Simulation summary

r²SCAN predicts that TiTaC₂ (C2/m) (+2.25% uniaxial strain along [001]) has an a of 10.29 Å, a cell parameter along the b axis of 3.106 Å, a length of lattice vector c of 5.514 Å, a density of 9.689 g/cc, a ⟨dNN⟩ of 2.192 Å and a minimum distance from C to its nearest neighbors of 2.185 Å.
GGA-PBEsol gives Cu₂InGaO₄ (P3̄m1) (-1.2% biaxial strain in the (0001) plane) a volume per atom of 12 Å³/atom.
PET-OMat-S (machine-learned potential) gives RuFe (Cmmm) an E_form of 0.3 eV per atom.
r2SCAN+rVV10 predicts that H₂SeO₄ (P2₁2₁2₁) (-0.5% uniaxial strain along [010]) (remark: doubtful) has an orientationally averaged effective hole mass (harmonic average) of 4.468 m₀.
r²SCAN gives a two-dimensional structure of GeSe (remark: doubtful) an ionisation energy of 6.3 eV.
GGA-PBEsol gives MgAuF₃ (Pm3̄m) a density of 7.628 g/cc, a ⟨dNN⟩ of 2.126 Å, an a of 3.927 Å and an average nearest-neighbor distance at the 12-coordinate Au site of 2.777 Å.
Experiment gives Bi (R-3m) a bulk modulus of 33 GPa (298 K). GGA-PBEsol gives simple cubic Bi (Pm3̄m) a compression modulus of 53 GPa.
GGA-PBEsol predicts that NaPdPSe₄ (I4/mcm) (-1.5% biaxial strain in the (100) plane) has a conduction-band effective mass of 0.36 m₀.
GGA-PBE predicts that Na₂SrSnO₄ (P6̄m2) has a conduction-band effective mass of 0.44 m₀.
GGA-PBE gives Mn2Al8Ge (P21/c) an a of 6.033 Å, a cell parameter along the b axis of 6.529 Å, a length of lattice vector c of 8.941 Å and a conventional unit cell angle β of 92.90 °.
PBE+D3 gives MgSiAs₂ (Pna2₁) a conduction-band effective mass of 0.39 m₀.
GLLB-SC predicts that Ge₂SiN₄ (Pm) has a theoretical smallest valence-to-conduction band gap at the same k-point of 4.996 eV.
MACE-MPA-0 (machine-learned potential) gives MnPdNi₆ (P4/mmm) a compression modulus of 184 GPa.
When MgO (rock-salt, Fm-3m) is measured, the band gap is 7.8 eV (approximate). LDA predicts that MgO (F4̄3m) has a theoretical smallest valence-to-conduction band gap at the same k-point of 3.516 eV.
r²SCAN gives YIr2Si2 (I4/mmm) (at 9 GPa) a lowest zone-center optical phonon frequency (negative if imaginary) of 116.6 1/cm.
As measured, PbTe (Fm-3m) has a bulk modulus of 45.6 GPa (rock salt, 0 K, ultrasonic wave velocity in single crystal). GGA-PBE gives B1 PbTe a compression modulus of 39 GPa.
MS2 predicts that Nb₆CoCu (Pm3̄) (remark: doubtful: the average over energy may be far from the value at the Fermi level itself, and can even change the other way) has a density of states N(E) averaged over approximately EF ± 0.2 eV of 0.890 states/eV per atom.
As measured, ZrC (Fm-3m) has a bulk modulus of 223.1 GPa (rock salt, single crystal, from stiffness constants). PET-OMAD-S (machine-learned potential) gives rock salt ZrC a compression modulus of 230 GPa.
HSE06@PBE predicts that a sheet of In2GaSe2S (-0.75% uniaxial strain along a shortest lattice vector) has an ionisation energy of 6.5 eV.
GGA-PBE gives La₂SO₆ (C2/c) (-0.8% biaxial strain in the (010) plane) a conduction-band effective mass of 2.00 m₀.
GGA-PBEsol gives RuNiGeSi (P2₁/m) (+3% biaxial strain in the (010) plane) a density of states N(E) averaged over approximately EF ± 0.2 eV of 0.426 states/eV per atom, an E_strain of 24.63 meV per atom and an average in-plane normal stress (+ tensile, − compressive) of 9.359 GPa.
MACE-MPA-0 (machine-learned potential) predicts that MnNiB2P2 (Pm) has a volume per atom of 11 Å³/atom.
optB88-vdW gives NbSiC₂ (P6₃mc) a lowest zone-center optical phonon frequency (negative if imaginary) of 81.81 1/cm.
r²SCAN predicts that BaCaSn₂O₆ (P4/mmm) has a theoretical band gap Eg of 2.1 eV.
GGA-PBEsol predicts that MnFeCo₆ (P4/mmm) (+1.6% biaxial strain in the (110) plane, other dimensions held) (remark: doubtful) has a ⟨dNN⟩ of 2.447 Å, a minimum distance from Co to its nearest neighbors of 2.447 Å and a longest Co–neighbour distance in the first coordination sphere of 2.500 Å.
AM05 predicts that MgSc2C2 (P-6m2) (+0.5% biaxial strain in the (0001) plane) has a volume per atom of 16 Å³/atom.
r2SCAN+rVV10 predicts that RbOs2S6 (Fd-3m) has a density of states N(E) averaged over approximately EF ± 0.4 eV of 0.843 states/eV per atom.
HSE06@PBE predicts that Ag₂Ge₂O₃ (R3̄m) has a theoretical band gap Eg of 2.0 eV.
r2SCAN+rVV10 gives Mo3WTe8 (Imm2) (-1% biaxial strain in the (010) plane) a theoretical smallest valence-to-conduction band gap at the same k-point of 1.043 eV.
PBE+D3(BJ) gives Mo₂Se₃Te (P3m1) (remark: doubtful) a relative permittivity εr (electronic contribution, averaged over directions) of 15.64 and a n_avg (long-wavelength limit, mean over directions) of 3.955.
r²SCAN predicts that La₂Hg (P6₃/mmc) has a density of 8.391 g/cc, a ⟨dNN⟩ of 3.317 Å, an a of 5.459 Å, a length of lattice vector c of 7.336 Å and an average nearest-neighbor distance at the 11-coordinate Hg site of 3.516 Å.
GGA-PBEsol gives Ge₂Bi₂Te₅ (Cm) (-2% biaxial strain in the (010) plane) an E_strain of 7.312 meV per atom and an average in-plane normal stress (+ tensile, − compressive) of -1.935 GPa.